First-principles data

tetragonal ruthenium sesquisilicide; PET-OMat-S+D3(BJ) (machine-learned potential); volume: 13.6 Å^3/atom; vs experimental value: volume 13.47 Å³/atom (diffraction)
Hg3SeTe2 (P3m1); PET-OMat-S (machine-learned potential); volume: 34.9 Å^3/atom